Computed values

formula; symmetry; case; lab value; functional; result
PdSe2; Pa-3; (100) surface, slab: large; -; RPBE; "H adsorption energy (RPBE) 0.46 eV; CO adsorption energy (RPBE) -0.01 eV; RPBE adsorption energy difference ΔE_H − ΔE_CO 0.47 eV"
Hf3Ta2Si3N; P63/mcm; -; -; r²SCAN; "D_calc 12.00 g/cm³; signed distance to the hull of all other phases (positive above) -19 meV/atom; cohesive energy of the solid 7.06 eV per atom; electronic DOS g(EF) 0.49 per eV per atom"
BeTe; P4_2/mnm; -; "BeTe (F-43m): cohesive energy = 661 kJ/mol, or 3.43 eV per atom (heats of formation); BeTe (zincblende, F-43m): density = 5.09 g/cm³ (calculated (X-ray) density)"; r²SCAN+rVV10; "D_calc 4.83 g/cm³; signed distance to the hull of all other phases (positive above) 77 meV/atom; cohesive energy of the solid 3.58 eV per atom"
LiSn2O3(OH)3; Pnma; -; -; HSE; theoretical minimum direct band gap 4.76 eV
Y3BiO7; P-1; -; -; r²SCAN; ΔHf -3.0 eV per atom
Sc2SiTe; R-3m; -; -; r²SCAN; average volume per atom 23 A^3/atom
BaY2O4; P2/m; -; -; r²SCAN; average volume per atom 18 A^3/atom
calcite-type InBO3; R-3c; V_O (q = 0), O-rich; -; r²SCANh; formation energy E_f 6.0 eV
Ca2WO5; P21/c; -; -; HSE; average volume per atom 13 A^3/atom
Sr9Lu3ScGa2O18; P-3c1; gap: HSE06, wavelength: 589, thickness: 500; -; r²SCAN with independent particles and HSE06's gap; "spread of the absorption onset energy E_onset between polarisations 0.09 eV; absorption coefficient at 589 nm 0.00 per μm; photovoltaic efficiency limit for an absorber thickness of 500 nm 0.0 %; ion-clamped dielectric constant within the independent-particle approximation (IPA) 3.64; Abbe value 40.5"
Mg2HfSn3I14; P1; -; -; HSE; "theoretical minimum direct band gap 2.38 eV; D_calc 4.39 g/cm³"
BaNb2O6; C2221; (100) surface; -; r²SCAN; surface formation energy 0.9 J/m^2
Ni21B20; C2/m; (001) face; -; RPBE; C adsorption energy (RPBE) 2.24 eV
Sc3Fe5Co; P-3m1; -; -; r²SCAN; "shear modulus 76 GPa; modulus of elasticity 190 GPa"
BeB2O4; P1; -; -; HSE; theoretical band gap Eg 9.7 eV
K2MoO4; Fd-3m; -; K2MoO4 (C2/m): volume = 18.21 Å³/atom (diffraction); r²SCAN; average volume per atom 17 A^3/atom
In11P8Te4; P-42m; -; -; r²SCAN+rVV10; "D_calc 5.10 g/cm³; signed distance to the hull of all other phases (positive above) 37 meV/atom; cohesive energy of the solid 3.27 eV per atom; electronic DOS g(EF) 0.19 per eV per atom"
MgWN2; P3_1; -; -; r²SCAN; average volume per atom 10 A^3/atom
Sr9B8O2N12S5; C2; -; -; r²SCAN+rVV10; magnetization M 0.0 μ_B/atom
K2MgCl4; Fd-3m; -; -; r²SCAN+rVV10; average volume per atom 30 A^3/atom
HfW2O6; P21/c; (100) surface; -; r²SCAN; surface formation energy 1.6 J/m^2
Ni2PtIrO8; Cmmm; -; -; r²SCAN+U; "D_calc 8.41 g/cm³; signed distance to the hull of all other phases (positive above) 13 meV/atom; electronic DOS g(EF) 0.28 per eV per atom"
MgZn2BeS4; Pc; -; -; r²SCAN; average volume per atom 19 A^3/atom
HgPtS2; P2_1/c; -; -; r²SCAN+rVV10; theoretical band gap Eg 1.4 eV